With r2SCAN-L, we obtain for MnGaGe (P4/nmm) an average DOS within approximately ±0.2 eV of the Fermi level of 0.449 states/eV per atom, a spin polarization ratio near the Fermi energy of 31.33 % and a largest local spin magnetic moment μ_spin of 2.362 Bohr magnetons. Measurements on it find an ordered moment of 1.66 μB (Cu2Sb type, for Mn, M(I) site).

With PBEsol, we obtain for tetragonal MnSi2 (I4/mcm) an average DOS within approximately ±0.2 eV of the Fermi level of 0.615 states/eV per atom.

Calculations on tetragonal Co2FeZn (P4/mmm) with BLYP yield an average DOS within approximately ±0.2 eV of the Fermi level of 0.979 states/eV per atom, a Fermi velocity averaged over the Fermi surface of 2.136 10⁵ m/s, a spin polarization ratio near the Fermi energy of -58.56 % and a largest local spin magnetic moment μ_spin of 2.734 Bohr magnetons.

Calculations on TaGaP (P4/nmm) (on the lattice of TaSiP) with r2SCAN+SOC yield an average DOS within approximately ±0.2 eV of the Fermi level of 0.333 states/eV per atom.

Calculations on Zr3N2 (R-3m) with PBEsol yield an average DOS within approximately ±0.2 eV of the Fermi level of 0.558 states/eV per atom.

Calculations on NiAu (P4/nmm) (at 6 GPa) with LDA+SOC yield an average DOS within approximately ±0.2 eV of the Fermi level of 1.117 states/eV per atom, a largest local spin magnetic moment μ_spin of 0.397 Bohr magnetons and a largest magnitude of the atomic orbital moment μL of 0.041 Bohr magnetons.

Calculations on trigonal CoPd2Si6 (P-3m1) (same cell size and shape as CoNi2Si6) with HSE06 yield an average DOS within approximately ±0.2 eV of the Fermi level of 0.119 states/eV per atom.

Calculations on monoclinic TaMo5 (P2/m) with r2SCAN+SOC yield an average DOS within approximately ±0.2 eV of the Fermi level of 0.469 states/eV per atom.

Calculations on tetragonal Hf2Ru (P4/mmm) (same cell size and shape as Ta2Ru) with PBEsol yield an average DOS within approximately ±0.2 eV of the Fermi level of 0.716 states/eV per atom.

With r2SCAN, we obtain for tetragonal SrMgAg5 (I-4m2) ([001] axis strained uniaxially by -1.5%) an average DOS within approximately ±0.2 eV of the Fermi level of 0.363 states/eV per atom, an elastic strain energy of 1.354 meV per atom and a uniaxial stress (tension positive) of -1.467 GPa.

Calculations on rhombohedral NbZrCN (R3m) with r2SCAN+rVV10 yield an average DOS within approximately ±0.2 eV of the Fermi level of 0.329 states/eV per atom and a Fermi velocity averaged over the Fermi surface of 6.692 10⁵ m/s.

Calculations on tetragonal HfNi2B2 (I4/mmm) with r2SCAN yield an average DOS within approximately ±0.2 eV of the Fermi level of 0.511 states/eV per atom, an unscreened plasma energy averaged over polarisation directions of 4.912 eV, an in-plane Drude plasma frequency of 3.886 eV, a Drude ħω_p (c-axis component) of 6.494 eV, an orientation-averaged ρλ product of 10.48 10⁻¹⁶ Ω m² and a basal-plane ρλ of 14.43 10⁻¹⁶ Ω m².

Calculations on cubic TiRuRhIn (F-43m) with HSE06 yield an average DOS within approximately ±0.2 eV of the Fermi level of 0.062 states/eV per atom.

With HSE06, we obtain for trigonal Mg2B (P-3m1) an average DOS within approximately ±0.2 eV of the Fermi level of 0.262 states/eV per atom.

With r2SCAN, we obtain for orthorhombic In3SbS2 (Immm) (under 0.5 GPa pressure) an average DOS within approximately ±0.2 eV of the Fermi level of 0.239 states/eV per atom.

With PBEsol, we obtain for tetragonal HfPd2Ag (I4/mmm) an average DOS within approximately ±0.2 eV of the Fermi level of 0.356 states/eV per atom, a Fermi velocity averaged over the Fermi surface of 5.654 10⁵ m/s, a polycrystalline shear modulus in the Voigt-Reuss-Hill approximation of 73.52 GPa, a Hill-averaged Young's modulus of 194.1 GPa, a second-order elastic constant C11 of 234.9 GPa and a second-order elastic constant C12 of 149.4 GPa.

With HSE06, we obtain for ZrVAu (P4/nmm) (at 2.5 GPa) an average DOS within approximately ±0.2 eV of the Fermi level of 0.698 states/eV per atom.

Calculations on InAl2P2Sb (P3m1) (+3.6% biaxial strain in the (0001) plane, other dimensions held) with vdW-DF2 yield an average DOS within approximately ±0.2 eV of the Fermi level of 0.093 states/eV per atom, an elastic strain energy of 23.18 meV per atom and an average of the two in-plane principal stresses (tension taken as positive) of 3.542 GPa.

With rMS-RPBEl, we obtain for B20-type MnGe an average DOS within approximately ±0.2 eV of the Fermi level of 0.518 states/eV per atom, a spin polarization ratio near the Fermi energy of -12.52 % and a largest local spin magnetic moment μ_spin of 2.512 Bohr magnetons. Experimentally, MnGe (P213) has an ordered moment of 1.81 μB (for Mn, in a model of a helix of constant moment, at 1.8 K, by neutron diffraction, on a powder).

Calculations on hexagonal Ti2CuAg3 (P-6m2) ((11-20) in-plane biaxial strain of -0.75%) with LDA (VWN) yield an average DOS within approximately ±0.2 eV of the Fermi level of 0.766 states/eV per atom.

With AM05, we obtain for tetragonal V2Al (I4/mmm) an average DOS within approximately ±0.2 eV of the Fermi level of 0.932 states/eV per atom and a Fermi velocity averaged over the Fermi surface of 2.753 10⁵ m/s.

Calculations on Au3Zn2Al (Cmmm) (at 7.5 GPa) with PBEsol yield an average DOS within approximately ±0.2 eV of the Fermi level of 0.204 states/eV per atom.

Calculations on hexagonal PtPd (P6_3/mmc) (same cell size and shape as PtAu) with HISS yield an average DOS within approximately ±0.2 eV of the Fermi level of 1.223 states/eV per atom and a Fermi velocity averaged over the Fermi surface of 4.143 10⁵ m/s.

Calculations on hexagonal LiBC (P-6m2) with PBEsol+D3(BJ) yield an average DOS within approximately ±0.2 eV of the Fermi level of 0.046 states/eV per atom.